tetragonal ordered In0.6Ga0.4As (No. 119), (100) surface, 6.4 Å film; CHGNet 0.3.0 (machine-learned potential); E_surf 0.20 J/m^2
δ′-Ti2N (I41/amd); DFT-PBE; volume 12.7 Å3/atom [experiment: volume 12.58 Å³/atom (diffraction)]
trigonal ordered MoS0.5Se0.5Te (No. 156); DFT (r2SCAN); calculated HOMO-LUMO energy gap ΔEHL 0.106 eV
trigonal ordered Si0.5Ge0.5 (No. 164), (11-20) surface, 5.9 Å film, hydrogen-capped; DFT-PBEsol; electron affinity (EA) 3.19 eV
ZrTiC2 (Pmmn), (010) surface, 6.8 Å film; DFT-PBEsol (remark: doubtful: it includes the strain energy of another functional's geometry); E_surf 1.78 J/m^2
rhombohedral ordered Sn0.25Ge0.75 (No. 160), (11-20) surface, 4.2 Å film, hydrogen-capped; MACE-MPA-0 (machine-learned potential); surface energy γ relative to the bulk crystal and gas-phase H2 0.289 J/m^2
orthorhombic Cu6Sr2P5 (No. 69), As atom occupying a P lattice site (site 3 of 3), 1 in 10; DFT-PBE; mean density of states in a window of roughly ±0.4 eV centred on EF 0.232 states/eV per atom
ZnSe, (110) surface, 12.0 Å film; DFT-PBE; E_surf 0.40 J/m^2 [experiment: surface energy 0.6 J/m² ((110) face, fracture energy, fracture experiments)]
monoclinic ZrO2 (No. 14), (001) surface, 5.2 Å film; SevenNet-l3i5 (machine-learned potential); E_surf 1.00 J/m^2 [experiment: ZrO2 (monoclinic, P21/c): mean surface energy 3.4 J/m² (surface enthalpy, anhydrous surface, averaged over facets, calorimetry on nanoparticles)]
Si4CGe3 (Amm2), S substituting for C, 1 in 4; DFT-PBEsol; lattice parameter along the a axis 3.793 Å; b 7.511 Å; c-axis lattice parameter 10.70 Å; mean dopant–neighbour distance over the 4 closest atoms 2.670 Å; change in average atomic volume 3.352 %
monoclinic NbLuO4 (No. 4); DFT-PBE; ρ 7.791 g/cm3; mean NN distance 2.018 Å; lattice parameter along the a axis 5.173 Å; b 5.168 Å; c-axis lattice parameter 5.360 Å; ∠(a, c) of the conventional cell 99.21 degrees
rutile TiO2 (No. 136), (110) surface, 16.2 Å film; SevenNet-l3i5 (machine-learned potential); E_surf 0.54 J/m^2 [experiment: TiO2 (rutile, P42/mnm): mean surface energy 2.2 J/m² (anhydrous surface)]
hexagonal In (No. 194); revPBE; calculated energy gap 0.00 eV [experiment: In (I4/mmm): band gap 0 eV (a metal, no gap)]
monoclinic ordered Ta0.5Nb0.5OS (No. 8), freestanding sheet, 1 layer; PBE+D3(BJ); heat of formation -1.64 eV per atom
monoclinic ordered Al0.75In0.25P0.5Sb0.5 (No. 8); HSEsol; calculated direct band gap 1.635 eV
tetrataenite (FeNi), (110) surface, 5.2 Å film; DFT-PBEsol; E_vac − EF 4.81 eV
trigonal PtK2C2 (No. 164), B atom occupying a C lattice site, 25% B; RPBE; calculated max. energy gap near EF 0.764 eV; calculated HOMO-LUMO energy gap ΔEHL 0.000 eV
HgS, (110) film, about 10 Å thick, with Te for the outermost S; DFT (LDA); valence band maximum below the vacuum level 4.82 eV
AlN, (11-20) surface, 9.4 Å film; DFT-PBE; E_surf 2.22 J/m^2
MoTaS4 (P-6m2); PBE+D3(BJ); mean density of states in a window of roughly ±0.4 eV centred on EF 0.332 states/eV per atom
tetragonal Al2Ti (No. 141); vdW-DF-cx; mean density of states in a window of roughly ±0.4 eV centred on EF 0.460 states/eV per atom
β-tin-type InSb, (100) surface, 8.7 Å film; DFT (LDA); E_vac − EF 4.56 eV [experiment: InSb (zinc blende, F-43m): work function 4.77 eV]
monoclinic AlBiO3 (No. 12), (100) surface, 11.8 Å film; DFT-PBE; E_surf 0.24 J/m^2
rhombohedral AlGaNP (No. 160), (11-20) surface, 5.3 Å film; WC; electron affinity (EA) 4.68 eV
monoclinic ordered SnS0.5Se1.5 (No. 6), freestanding sheet, 1 layer; PET-MAD-S 1.6+D3(BJ) (machine-learned potential); cleavage energy Ecl 0.30 J/m^2
rhombohedral AlYO3 (No. 167), (11-20) surface, 10.5 Å film; DFT-PBE; valence band maximum below the vacuum level 6.68 eV
rhombohedral ordered InTe0.5Se0.5 (No. 160), freestanding sheet, 2 layers; r2SCAN+D4 (remark: doubtful); electron affinity (EA) 4.13 eV
monoclinic GeSi2N4 (No. 11), (010) surface, 4.4 Å film; WC; electron affinity (EA) 5.15 eV
rhombohedral ordered Zr0.5Ti0.5N (No. 166), Sn atom occupying a Ti lattice site, 1 in 7; DFT-PBE; substitutional energy 6.11 eV
monoclinic ordered W0.25Mo0.75Se0.75Te1.25 (No. 6); PBE+D3(BJ); mean density of states in a window of roughly ±0.4 eV centred on EF 0.325 states/eV per atom
rhombohedral ordered Sn0.5Ge0.5Se0.5Te0.5 (No. 160); DFT (r2SCAN); me* 0.24 m_0
tetragonal NiFe5CoMn (No. 123); DFT (r2SCAN); net magnetization 2.47 μ_B/atom